Simulation summary

nevskite (BiSe) (P-3m1) (-4.5% biaxial strain in the (0001) plane) was studied in GFN1-xTB (tight binding), where its V/N equals 26 Å³ per atom. Experimentally, unstrained BiSe (Fm-3m) has a volume of 26.87 Å³/atom (diffraction).

Within EAM (force field), trigonal Co4Cu3Al7 (#156) (uniaxially strained by -0.8% along [11-20]) (remark: doubtful: it relaxed to a cell whose proportions differ from the given one's by over 8%) is found to have a V/N of 14 Å³ per atom.

Within PET-MAD-S 1.6 (machine-learned potential), InAl2AsP2 (Cm) is found to have a V/N of 23 Å³ per atom.

Sn2CO2 (I-4m2) (at 3 GPa) was studied in GGA-PBE, where its V/N equals 14 Å³ per atom.

orthorhombic Fe2Ga (#65) (under an applied pressure of 3 GPa) was studied in MACE-MPA-0 (machine-learned potential), where its V/N equals 13 Å³ per atom.

Within r²SCAN, CaFe2P2 (I4/mmm) is found to have a V/N of 14 Å³ per atom. Measurements on it find a volume of 14.84 Å³/atom (diffraction).

Within PET-OMAD-S (machine-learned potential), tetragonal GaAl2 (#139) (under an applied pressure of 5 GPa) is found to have a V/N of 16 Å³ per atom.

monoclinic Ti4W3IrSi8 (#6) (under an applied pressure of 8 GPa) was studied in rSCAN (remark: doubtful: it relaxed to a cell whose proportions differ from the given one's by over 8%), where its V/N equals 14 Å³ per atom.

hexagonal DyFeCo4 (#187) was studied in GGA-PBEsol, where its V/N equals 13 Å³ per atom.

Within PET-OMat-S (machine-learned potential), orthorhombic ordered Ta0.5Nb0.5N (#25) is found to have a V/N of 11 Å³ per atom.

La3PbC (Pm-3m) was studied in GGA-PBE, where its V/N equals 29 Å³ per atom.

monoclinic MoSeS (#12) (biaxially strained by -1% in the (100) plane) was studied in GFN1-xTB (tight binding) (remark: doubtful: it relaxed to a cell whose proportions differ from the given one's by over 8%), where its V/N equals 19 Å³ per atom.

Within DFT-LDA, hcp Co (P63/mmc) is found to have a V/N of 10 Å³ per atom. As measured, Co (P63/mmc) has a volume of 11.07 Å³/atom (diffraction).

trigonal Cd3HgZn2Se6 (#156) was studied in GGA-PBE, where its V/N equals 28 Å³ per atom.

monoclinic GaAlB2N4 (#8) (uniaxially strained by -1.5% along [001]) was studied in MACE-MPA-0 (machine-learned potential), where its V/N equals 8 Å³ per atom.

orthorhombic Mn5FeGe2 (#38) was studied in GGA-PBEsol, where its V/N equals 11 Å³ per atom.